Computed values

hexagonal BPt2U [P6_222]
functional: r²SCAN
net spin moment: 0.0 Bohr magnetons per atom

hexagonal B2LuZr2 [P6_3/mmc]
functional: r²SCAN
net spin moment: 0.2 Bohr magnetons per atom

tetragonal Bi2Pd6Sn [I4mm]
functional: r²SCAN
volume: 19 Å^3/atom

Li4EuNbN4 [P2/m]
functional: r²SCAN
volumetric mass density: 5.18 g/cm3
cohesive energy per atom: 4.32 eV atom⁻¹

MoFe2B4 [Immm]
functional: PBE
ΔHf: -0.4 eV atom⁻¹

orthorhombic CuPd2Si [Cmcm]
functional: r²SCAN
volume: 13 Å^3/atom

SnGe2As3 [C2/m]
functional: optB86b-vdW
net spin moment: 0.0 Bohr magnetons per atom

Ra2MnO4 [Imm2]
functional: r2SCAN+rVV10
net spin moment: 0.0 Bohr magnetons per atom

monoclinic CsO4ScTi [P2_1/m]
functional: r2SCAN+rVV10
net spin moment: 0.0 Bohr magnetons per atom

trigonal CaCl6NaU [P3]
functional: r2SCAN+rVV10
ΔHf: -2.5 eV atom⁻¹

orthorhombic mercuric bromoiodide [Pmn2_1]
functional: r2SCAN+D4
ΔHf: -0.4 eV atom⁻¹

monoclinic ordered PbGe0.5Si0.5O3 [P2_1/m]
functional: r²SCAN
ΔHf: -2.0 eV atom⁻¹

Li5Tl2 [R-3m]
functional: PBE
volume: 19 Å^3/atom
expt.: volume = 18.71 Å³/atom (diffraction)

rhombohedral ordered AuI0.5Br0.5 [R3]
functional: optB86b-vdW
ΔHf: 0.1 eV atom⁻¹

cubic LaMn3O12Rh4 [Im-3]
functional: PBE
net spin moment: 0.0 Bohr magnetons per atom

TlPd2O4 [I41/a]
functional: PBE
net spin moment: 0.0 Bohr magnetons per atom